{"formula": "SrTiCu", "sg": "P4mm", "xc": "r2SCAN", "formation energy [eV atom⁻¹]": 0.0}
{"formula": "CsVN2", "sg": "Fd-3m", "xc": "r²SCAN+rVV10", "incompressibility [GPa]": 119}
{"formula": "CsCuF2", "sg": "Pa-3", "xc": "r²SCAN+U", "total magnetic moment per atom [μB per atom]": 0.0}
{"formula": "BaAl2O3(TeO3)", "sg": "P-1", "xc": "r2SCAN", "theoretical density [g/cc]": 4.68, "formation energy ΔEcp relative to the most competing phases [meV per atom]": 59, "E_coh [eV atom⁻¹]": 5.50}
{"formula": "PdPS", "sg": "Pbcn", "xc": "r²SCAN+rVV10", "incompressibility [GPa]": 71}
{"formula": "perovskite CaMoO3", "xc": "HSE06", "mean altermagnetic spin-splitting energy calculated with the HSE06 hybrid functional [eV]": 0.011}
{"formula": "Au2WSiTe5", "sg": "P-1", "xc": "r²SCAN+rVV10", "theoretical density [g/cc]": 8.30, "formation energy ΔEcp relative to the most competing phases [meV per atom]": 102, "E_coh [eV atom⁻¹]": 3.73, "D(EF) [per eV per atom]": 0.27}
{"formula": "MgSiO3", "sg": "C2/m", "experimental value": "MgSiO3 (Pbca): volume 10.41 Å³/atom (diffraction)", "xc": "r2SCAN", "mean atomic volume [Å^3/atom]": 10}
{"formula": "TaCoSi2", "sg": "Cmce", "xc": "r2SCAN", "formation energy [eV atom⁻¹]": -0.5}
{"formula": "Al2MoSe4", "sg": "P-1", "xc": "r²SCAN+rVV10", "formation energy [eV atom⁻¹]": -0.8}
{"formula": "CoGaSn2Sb3", "sg": "P-1", "xc": "r²SCAN+rVV10", "total magnetic moment per atom [μB per atom]": 0.0}
{"formula": "Mg2CrO4", "sg": "Pbcm", "xc": "HSE06", "calculated direct band gap [eV]": 1.86}
{"formula": "In3O4", "sg": "Immm", "xc": "r2SCAN", "total magnetic moment per atom [μB per atom]": 0.0}
{"formula": "YCu2Si", "sg": "Pnma", "xc": "r2SCAN", "total magnetic moment per atom [μB per atom]": 0.0}
{"formula": "Sn2SiO4", "sg": "P2/c", "xc": "r²SCAN+rVV10", "calculated Eg [eV]": 1.6}
{"formula": "Mn2ZnAs2", "sg": "Ibam", "experimental value": "Mn2ZnAs2 (P-3m1): volume 19.13 Å³/atom (diffraction)", "xc": "r2SCAN", "mean atomic volume [Å^3/atom]": 21}
{"formula": "Sr2Ni15Cu2", "sg": "R-3m", "xc": "r2SCAN", "formation energy [eV atom⁻¹]": 0.0}
{"formula": "Ca2SiO4", "sg": "Fddd", "case": "NM calculation", "experimental value": "Ca2SiO4 (β (larnite), P21/c): formation enthalpy -2255 kJ/mol (298.15 K)", "xc": "r2SCAN", "formation energy [eV atom⁻¹]": -3.3}
{"formula": "HgGeSe", "sg": "P21/m", "xc": "r²SCAN+rVV10", "mean atomic volume [Å^3/atom]": 24}
{"formula": "Al2GeSb2", "sg": "Pmm2", "xc": "r²SCAN+rVV10", "total magnetic moment per atom [μB per atom]": 0.0}
{"formula": "VMnC", "sg": "Pmn21", "xc": "r2SCAN", "theoretical density [g/cc]": 6.32, "E_coh [eV atom⁻¹]": 5.45, "D(EF) [per eV per atom]": 0.566}
{"formula": "half-Heusler MnAuSb", "xc": "r²SCAN+rVV10", "theoretical density [g/cc]": 9.54, "E_coh [eV atom⁻¹]": 3.53, "D(EF) [per eV per atom]": 0.06}
{"formula": "BiCo2GaO5", "sg": "Pca21", "xc": "HSE06+D3", "mean atomic volume [Å^3/atom]": 13}
{"formula": "Ag5S3", "sg": "P21/m", "case": "NM calculation", "xc": "r²SCAN+rVV10", "mean atomic volume [Å^3/atom]": 22}
{"formula": "Ni2GaAlS5", "sg": "R3m", "xc": "r²SCAN+rVV10", "largest atomic magnetic moment [Bohr magnetons]": 1.34, "net magnetization [T]": 0.00, "FM stabilisation energy against the most favourable competing order [meV per magnetic atom]": -185}
{"formula": "LaF", "sg": "I41/amd", "xc": "r²SCAN+rVV10", "theoretical density [g/cc]": 5.58, "formation energy ΔEcp relative to the most competing phases [meV per atom]": 80, "E_coh [eV atom⁻¹]": 5.52, "D(EF) [per eV per atom]": 0.48}
{"formula": "Mg2Rh5AlB2", "sg": "P4/mbm", "xc": "r2SCAN", "mean atomic volume [Å^3/atom]": 13}
{"formula": "Bi2RuO5", "sg": "P21/c", "xc": "r²SCAN+rVV10", "remark": "the magnetic order is undecided", "total magnetic moment per atom [μB per atom]": 0.2}
{"formula": "In2W2O5", "sg": "P21/c", "xc": "r²SCAN+rVV10", "theoretical density [g/cc]": 8.62, "formation energy ΔEcp relative to the most competing phases [meV per atom]": 41, "E_coh [eV atom⁻¹]": 5.78, "D(EF) [per eV per atom]": 0.32}
{"formula": "Co7Ge3", "sg": "C2/m", "xc": "r2SCAN", "total magnetic moment per atom [μB per atom]": 1.0}
{"formula": "ScSb3S6", "sg": "C2/m", "xc": "r²SCAN+rVV10", "mean atomic volume [Å^3/atom]": 24}
{"formula": "Ga4AlAs5", "sg": "I-4m2", "case": "light: sun, lifetime: 1, gap: HSE06, bands: semilocal", "xc": "a photovoltaic cell's simulation (drift-diffusion, with HSE06's gap and AMSET on r²SCAN's bands)", "power conversion efficiency (PCE) under sunlight [%]": 19.6, "Voc under sunlight [V]": 0.88, "short-circuit current density Jsc normalized to solar irradiance [mA/W]": 278, "fill factor under solar illumination [%]": 80}